Measurements on Rb2TeBr6 (Fm-3m) find a = 10.774 Å (synchrotron powder X-ray diffraction). vacancy-ordered double perovskite rubidium hexabromotellurate(IV) (space group Fm-3m) was studied in AM05, where its lattice parameter a equals 11.020 Å.
Within r²SCANh, AuBe5-type ZrNi5 is found to have a Zr spin moment of 0.20 μ_B and a Ni spin moment of 0.97 μ_B.
Experiment gives HfB2O5 (P21/c) a = 4.385, b = 6.906, c = 8.976 Å (X-ray diffraction, on the paper's own axes). β-HfB2O5 was studied in revPBE, where its lattice parameter a equals 4.451 Å, its unit-cell edge length b equals 6.997 Å, its cell length c equals 9.092 Å and its lattice angle β equals 90.54 °.
Experimentally, BiI3 (R-3) has a = 7.525, c = 20.703 Å (trigonal layered). rhombohedral bismuth(III) iodide was studied in r²SCAN+rVV10, where its lattice parameter a equals 7.550 Å and its cell length c equals 20.871 Å.
When AlAs (F-43m) is measured, the formation enthalpy is -27.8 kcal/mol (298 K). zinc-blende aluminium arsenide (space group F-43m) was studied in PET-OMat (a learned potential that was trained on PBE), at its own relaxed structure and not DFT's, where its formation energy per atom equals -0.5 eV/atom.
In experiments on LiZnP (F-43m), the volume is 16.08 Å³/atom (diffraction). Nowotny–Juza lithium zinc phosphide was studied in HSE06, where its V/N equals 16 A^3/atom.
Within PBEsol, cubic Ni2TaAl (space group Fm-3m) is found to have a V/N of 13 A^3/atom.
In the lab, Al0.5In0.5P (alloy, F-43m) shows a smallest direct gap of 2.69 eV (film, 5 K). tetragonal InAlP2 (space group I-42d) (using the r²SCAN-relaxed structure) was studied in PBE0, where its calculated band gap equals 3.0 eV.
monoclinic Rb3Ta2AsS11 (space group Cc) was studied in HSE06, where its formation energy per atom equals -0.9 eV/atom.
Experimentally, Ga2SnGeS6 (Fdd2) has a volume of 23.79 Å³/atom (298 K, diffraction). Within HSE06, orthorhombic Ga2SnGeS6 (space group Fdd2) is found to have a V/N of 25 A^3/atom.
Within r²SCAN+U, harmonic, trigonal rubidium iron molybdate (space group P-3m1) (remark: without LO-TO splitting) is found to have a maximum zone-center phonon frequency (no LO-TO splitting) of 984 1/cm.
When LiYF4 (I41/a) is measured, the band gap is 10.0 eV (scheelite). LiYF4 (space group I41/a) was studied in PBE0, where its calculated direct band gap equals 11.06 eV.
Experiment gives MnPtSn (F-43m) an ordered moment of 3.52 μB (cubic half-Heusler, for Mn, 2 K, powder neutron diffraction). Within rev-vdW-DF2, half-Heusler MnPtSn (space group F-43m) is found to have a Mn spin moment of 3.67 μ_B.
Within HSE06+D3, monoclinic Na7Co2O6 (space group C2/c) is found to have a Co spin moment of 2.76 μ_B and an O spin moment of 0.31 μ_B.
Within r²SCANh, monoclinic BaCuB2O5 (space group C2) is found to have a magnetization M of 0.1 μB/atom.
Within optB88-vdW, trigonal ZrSeS (space group P3m1) is found to have a lattice parameter a of 3.736 Å and a cell length c of 6.042 Å.
In the lab, KCN (Fm-3m) shows a formation enthalpy of -113 kJ/mol (298 K). orthorhombic potassium cyanide (space group Pmmn) was studied in HSE06+D3, where its formation energy per atom equals -0.3 eV/atom.
Experiment gives BeSe (F-43m) a band gap of 4.2 eV. B3 beryllium selenide (using the r²SCAN-relaxed structure) was studied in DD-r²SCANH with spin-orbit coupling, where its calculated band gap equals 3.9 eV.
double perovskite barium magnesium tungstate (space group Fm-3m) was studied in r²SCANh (remark: the highest of several), where its ωLO(Γ) equals 714 1/cm.
Within LDA, monoclinic Sm2Mn3Sb4S12 (space group C2/m) is found to have a formation energy per atom of -0.8 eV/atom.
orthorhombic CeNiC2 (space group Amm2) was studied in r²SCANh, Reuss's bound, as under hydrostatic pressure, where its bulk modulus B equals 132 GPa.
Within PBE, GdAlO3 perovskite (space group Pnma) is found to have an elastic stiffness c33 of 352 GPa, an elastic stiffness c44 of 129 GPa and an elastic stiffness c66 of 144 GPa.
As measured, Co2Al5 (P63/mmc) has a formation enthalpy of -290 kJ/mol, or -0.43 eV/atom (experimental value quoted from de Boer et al.). hexagonal Co2Al5 (space group P6_3/mmc) was studied in PBE+D3, where its formation energy per atom equals -0.5 eV/atom.
Experimentally, AgInO2 (R-3m) has a volume of 14.63 Å³/atom (diffraction). Within MS2, delafossite AgInO2 (space group R-3m) is found to have a V/N of 15 A^3/atom.